Computed values

1. In2Ga3BAs6 (Pmm2): PET-OMat-S (machine-learned potential) (remark: without LO-TO splitting) highest optical phonon frequency at Γ 524 1/cm
2. Bi2TlO4F (C2/m, #12): r²SCAN+D3(BJ)-ATM (remark: without LO-TO splitting) highest optical phonon frequency at Γ 485 1/cm
3. matlockite-type BaFBr (P4/nmm): revM06 volume per atom 25.7 Å³/atom [lab value: volume = 25.20 Å³/atom (diffraction)]
4. PdPt2Te3Se3 (R3, #146): LDA calculated band gap Eg 0.00 eV
5. Mn3Ni (Pm-3m, #221): HISS (remark: doubtful) N(E) within ~0.2 eV of EF 0.552 states/eV per atom, mean carrier speed at the Fermi energy 4.823 10⁵ m/s
6. Ag2GaBO4 (I-4, #82), (001)-plane biaxial strain: -0.75%: PBEsol calculated minimum direct energy gap 0.701 eV
7. YCoAl5 (P4/mmm), +1% uniaxial strain along [100]: OFR2 N(E) within ~0.2 eV of EF 0.274 states/eV per atom, total energy per atom referenced to zero strain 0.884 meV atom⁻¹, σ_uniaxial (tensile > 0) 1.933 GPa
8. Al3GaPAsSb2 (Amm2): PBEsol arithmetic mean of the Voigt and Reuss shear moduli 35.08 GPa, modulus of elasticity (Hill average) 88.86 GPa, highest Gamma-point phonon wavenumber of the calculated cell 379.5 1/cm, Ga4PAsSb2–Al4PAsSb2 mixing energy (Amm2 endmembers as reference) 6.857 meV atom⁻¹, VRH Poisson's ratio 0.267, empirically predicted hardness HV 5.297 GPa
9. CdI2-type PdTe2: LDA lowest Γ-point phonon frequency excluding acoustic modes (imaginary reported as negative) 85.17 1/cm
10. AlSiTe3 (P-31m): LDA volume per atom 27.8 Å³/atom
11. CsGaH4 (F-43m): PBEsol volume per atom 19.0 Å³/atom
12. ZrMo2O8 (Pmn21), -1% uniaxial strain along [010]: PBEsol lowest Γ-point phonon frequency excluding acoustic modes (imaginary reported as negative) 26.73 1/cm, average high-frequency dielectric constant 3.767, zero-frequency electronic refractive index (directional average) 1.941
13. MgZn2S2Te (Imm2, #44): GLLB-SC orientationally averaged effective hole mass (harmonic average) 0.618 m0
14. ZnLi3 (I4/mmm, #139): HSE06 calculated band gap Eg 0.00 eV
15. InSnO2 (R-3m, #166): SOGGA heat of formation -1.32 eV atom⁻¹
16. MgCd2TeSe2 (C2/m, #12): r2SCAN volume per atom 24.0 Å³/atom
17. SiGe9 (I-4m2, #119), uniaxial strain ∥ [110]: +1.6%: r2SCAN lowest Γ-point phonon frequency excluding acoustic modes (imaginary reported as negative) 66.52 1/cm
18. Ca10MgCd (I4/mmm, #139): r2SCAN volume per atom 38.6 Å³/atom
19. Zn4Se3Te (Cm, #8): PET-MAD-S 1.6 (machine-learned potential) volume per atom 24.2 Å³/atom
20. Cu2SnCl6 (R3, #146), (0001)-plane biaxial strain: -3%: r²SCAN+D3(BJ)-ATM+SOC calculated band gap Eg 0.96 eV
21. BaSr2In3Sn3H3 (R3, #146): PET-OMat-S (machine-learned potential) arithmetic mean of the Voigt and Reuss shear moduli 21.82 GPa, modulus of elasticity (Hill average) 54.09 GPa, highest Gamma-point phonon wavenumber of the calculated cell 1081 1/cm, BaInSnH–SrInSnH mixing energy (P3m1 endmembers as reference) 0.460 meV atom⁻¹, VRH Poisson's ratio 0.240, polycrystalline P-wave velocity 3.422 km/s
22. Nb2O5 (C2/m), +2% uniaxial strain along [001]: PBEsol (remark: without LO-TO splitting) highest optical phonon frequency at Γ 949 1/cm [lab value: unstrained Nb2O5 (N, C2/m): highest zone-centre phonon = 995 cm⁻¹ (298 K)]
23. Ni2AuCd (P4/mmm, #123), uniaxial strain ∥ [100]: +1%: r2SCAN lowest Γ-point phonon frequency excluding acoustic modes (imaginary reported as negative) 81.26 1/cm
24. MgLaAg2Al (I-4m2, #119), keeping the MgLaCu2Al lattice: HSEsol (remark: without LO-TO splitting) highest optical phonon frequency at Γ 326 1/cm